{"compound": "MoAg", "space_group": "Pm-3m", "method": "r²SCAN", "remark": "doubtful", "mean Fermi speed [10⁵ m/s]": 4.220}
{"compound": "Mn2AuZn", "space_group": "P4/mmm", "method": "SevenNet-0 (machine-learned potential)", "atomic volume [Å³/atom]": 15.8}
{"compound": "Sn2WMoSe8", "space_group": "Imm2", "system": "uniaxial strain ∥ [001]: +2.4%", "method": "SCAN", "DOS within ~0.4 eV of EF [states/eV per atom]": 0.192}
{"compound": "Sc5GaN6", "space_group": "C2/m", "method": "SevenNet-0+D3(BJ) (machine-learned potential)", "ΔEf [eV/atom]": -1.81}
{"compound": "SnHgS2", "space_group": "R3m", "system": "lattice parameters set to PbHgS2 values", "method": "GGA-PBE", "remark": "doubtful", "electron effective mass m* [m_0]": 0.14}
{"compound": "ordered GaP0.6As0.4", "space_group": "R3m", "method": "r²SCAN+D3(BJ)", "computed minimum direct energy gap [eV]": 1.494, "measured": "GaP0.6As0.4 (alloy, F-43m): smallest direct gap = 2.16 eV (polycrystal, 1e+17 carriers per cm³, 300 K, electroreflectance)"}
{"compound": "HfZrSi2S8", "space_group": "I-4m2", "method": "r²SCAN", "remark": "doubtful: it includes the strain energy of another functional's geometry", "ΔEf [eV/atom]": -1.18}
{"compound": "ordered Cd0.875Hg0.125Se", "space_group": "P3m1", "method": "LAK", "electron effective mass m* [m_0]": 0.10}
{"compound": "Ni2Cu3", "space_group": "I4/mmm", "system": "+3% uniaxial strain along [110]", "method": "GGA-PBEsol", "remark": "doubtful", "DOS within ~0.2 eV of EF [states/eV per atom]": 0.810}
{"compound": "In3Al2GaSe6", "system": "nanosheet, lattice parameters set to In3Al2GaS6 values", "method": "LDA", "remark": "doubtful", "ionisation energy [eV]": 5.72}
{"compound": "Na2LiScF6", "space_group": "Fm-3m", "method": "GGA-PBEsol", "ΔEf [eV/atom]": -3.24}
{"compound": "ordered FeS0.5Se0.5", "space_group": "P-6m2", "method": "r²SCAN+rVV10", "DOS within ~0.2 eV of EF [states/eV per atom]": 0.864}
{"compound": "ZrVMo2", "space_group": "P2/m", "method": "WC", "DOS within ~0.2 eV of EF [states/eV per atom]": 1.125, "mean Fermi speed [10⁵ m/s]": 3.923}
{"compound": "Hf2TiNb2N5", "space_group": "Immm", "system": "+0.75% biaxial strain in the (010) plane", "method": "GGA-PBEsol", "maximum distance from Ti to its first-shell neighbors [Å]": 2.192, "out-of-plane strain normal to (010) [%]": -0.246}
{"compound": "cubic indium zinc sulfide", "method": "HSE06@PBE", "computed minimum direct energy gap [eV]": 2.458, "measured": "ZnIn2S4 (hexagonal, P63mc): band gap = 2.5 eV (powder, 300 K, UV-Vis diffuse reflectance)"}
{"compound": "cubic perovskite potassium trifluoronickelate", "method": "GGA-PBE", "polycrystalline shear modulus in the Voigt-Reuss-Hill approximation [GPa]": 38.47, "modulus of elasticity (Hill average) [GPa]": 98.66, "highest spin magnetic moment among all atomic sites [Bohr magnetons]": 1.540, "ν_VRH": 0.282, "polycrystalline longitudinal sound velocity [km s⁻¹]": 5.738, "polycrystalline transverse sound velocity [km s⁻¹]": 3.160, "measured": "shear modulus = 45.6 GPa (perovskite, 298 K, Hill average of measured single-crystal constants, ultrasonic pulse), ordered moment = 2.2 μB (perovskite, for Ni), Poisson's ratio = 0.273 (perovskite, 298 K, Hill average of measured single-crystal constants, ultrasonic pulse), longitudinal speed of sound = 6.049 km/s (perovskite, 298 K, Hill average of measured single-crystal constants, ultrasonic pulse), transverse speed of sound = 3.382 km/s (cubic perovskite, 298 K, isotropic Hill average of measured single-crystal elastic constants, ultrasonic pulse)"}
{"compound": "Ca3MgO4", "space_group": "P4/mmm", "method": "LDA (VWN)", "computed band gap [eV]": 3.67}
{"compound": "CaMg14Nb", "space_group": "P-6m2", "method": "rev-vdW-DF2", "DOS within ~0.4 eV of EF [states/eV per atom]": 0.616}
{"compound": "K4HF3", "space_group": "P4/mmm", "method": "r²SCAN", "electron effective mass m* [m_0]": 0.65}
{"compound": "YSc6AlN8", "space_group": "Pmm2", "method": "MACE-MPA-0 (machine-learned potential)", "softest optical mode frequency at q = 0 (negative if unstable) [1/cm]": -197.9}
{"compound": "Pd3NiGe2Si2", "space_group": "Pm", "system": "+0.75% uniaxial strain along [100]", "method": "MACE-MPA-0 (machine-learned potential)", "atomic volume [Å³/atom]": 14.9}
{"compound": "Ga2AlAs3", "space_group": "Cm", "system": "Cm ordering, 50% unlike pairs", "method": "GGA-PBE", "ΔEf [eV/atom]": -0.39}
{"compound": "Au2CuSn3", "space_group": "P6_3/mmc", "system": "(0001) biaxial strain, ε∥ = -2.25%, ε⊥ = 0", "method": "GGA-PBE", "DOS within ~0.4 eV of EF [states/eV per atom]": 0.327}
{"compound": "lead zirconate titanate 50/50", "space_group": "I4mm", "method": "GGA-PBEsol", "atomic volume [Å³/atom]": 13.3}